First-principles data

Within PET-OMat-S (machine-learned potential), AgCuAu<sub>2</sub>Sn<sub>2</sub> in No. 71 is found to have an atomic volume of 19.8 A^3/atom.

NiAgAl<sub>3</sub> in No. 156 was studied in DFT (PBEsol), where its atomic volume equals 15.3 A^3/atom.

polar orthorhombic zirconium dioxide was studied in rigid-ion Morse (force field), where its atomic volume equals 11.4 A^3/atom. In the lab, ZrO2 (Pca21) shows a volume of 11.28 Å³/atom (diffraction).

Within MACE-MPA-0 (machine-learned potential), TaTiC<sub>2</sub> in No. 123 is found to have an atomic volume of 10.7 A^3/atom.

Ge2S3Se in R-3m was studied in DFT (PBEsol), where its atomic volume equals 20.0 A^3/atom.

Within DFT (PBEsol), Bi2Sb2SeSTe4 in Cm, No. 8 is found to have an atomic volume of 30.5 A^3/atom.

potassium bismuthate in No. 148 was studied in MACE-MPA-0 (machine-learned potential), where its atomic volume equals 18.1 A^3/atom.

Within DFT (r2SCAN), Na<sub>6</sub>ZnSe<sub>2</sub>S<sub>2</sub> in No. 36 is found to have an atomic volume of 22.6 A^3/atom.

Within DFT (PBEsol), Pt3Cd in Pm-3m is found to have an atomic volume of 15.8 A^3/atom.

Within DFT (PBE), Al4SbAs3 in P-43m is found to have an atomic volume of 25.1 A^3/atom.

Within PET-MAD-S 1.6 (machine-learned potential), PtCuAl<sub>4</sub> in No. 97 is found to have an atomic volume of 15.3 A^3/atom.

face-centered cubic platinum was studied in PET-MAD-S 1.6 (machine-learned potential), where its atomic volume equals 15.4 A^3/atom. Experimentally, it has a volume of 15.08 Å³/atom (diffraction).

Cd<sub>3</sub>GeS<sub>4</sub> in No. 160 was studied in DFT (PBE), where its atomic volume equals 20.7 A^3/atom.

Within DFT (r2SCAN), BeZn<sub>2</sub>S<sub>2</sub>Se in No. 44 is found to have an atomic volume of 18.7 A^3/atom.

RuNiSi<sub>4</sub> in No. 12 was studied in MACE-MPA-0 (machine-learned potential), where its atomic volume equals 14.1 A^3/atom.

Within PET-OMat-S (machine-learned potential), BaSrAu<sub>10</sub> in No. 191 is found to have an atomic volume of 22.4 A^3/atom.